Simulation summary

compound & symmetry & expt. & theory & volume [Å³ per atom] \\
\hline
monoclinic barium tungsten nitride (Ba2W2N5) & C2/m, No. 12 & - & r2SCAN meta-GGA & 16.9 \\
Co2ZnSn & Fm-3m & - & r2SCAN meta-GGA & 13.2 \\
cubic intermetallic EuTl3 & Pm-3m, No. 221 & volume 26.26 Å³/atom (diffraction) & r2SCAN meta-GGA & 28.5 \\
Ba2CaBiO6 & Fm-3m & - & r2SCAN meta-GGA & 16.2 \\
Ra2MnZrO6 & Fm-3m & - & r²SCAN+U & 13.7 \\
Sr4GaMoO8 & Cmmm & - & r²SCAN+U & 13.8 \\
C31H16BF13N2 & P1 & - & r²SCAN+rVV10 & 10.3 \\
monoclinic potassium protactinium plutonium selenide (K3PaPu2Se6) & C2/m, No. 12 & - & r²SCAN+rVV10 & 30.1 \\
monoclinic europium yttrium fluoride (EuY2F8) & Cm, No. 8 & - & r2SCAN meta-GGA & 13.3 \\
CoNi12Ga3 & P4/mmm & - & r2SCAN meta-GGA & 11.0 \\
orthorhombic Cm2Se2S & Cmcm, No. 63 & - & r²SCAN+rVV10 & 25.8 \\
monoclinic NaLi3ZnTeO6 & C2, No. 5 & - & r2SCAN meta-GGA & 9.9 \\
tetragonal cesium silver tin sulfide (Cs2Ag2SnS4) & P42/mcm, No. 132 & - & r²SCAN+rVV10 & 29.2 \\
tetragonal intermetallic La5Ni2Zn & I4/mcm, No. 140 & - & r2SCAN meta-GGA & 27.0 \\
PbErCuSe3 & Pnma & - & r2SCAN meta-GGA & 23.9 \\
RbAgNiCl6 & P312 & - & r²SCAN+U+rVV10 & 28.0 \\
triclinic ZnIn2TeS3 & P1, No. 1 & - & r²SCAN+rVV10 & 26.2 \\
tetragonal intermetallic Pd2CuGa & I4/mmm, No. 139 & - & r2SCAN meta-GGA & 13.7 \\
tetragonal intermetallic Co2Ni9Pd & P4/mmm, No. 123 & - & r2SCAN meta-GGA & 11.0 \\
KBeP3O9 & P212121 & volume 13.77 Å³/atom (diffraction) & r2SCAN meta-GGA & 13.8 \\
tetragonal intermetallic Ba2Pd4AgIn3 & P-4m2, No. 115 & - & r2SCAN meta-GGA & 24.3 \\
Y6PdZn & I4/mmm & - & r2SCAN meta-GGA & 28.1 \\
tetragonal LaYSb2O8 & I-4, No. 82 & - & r2SCAN meta-GGA & 13.5 \\
Ti7VN8 & Fm-3m & - & r2SCAN meta-GGA & 9.4 \\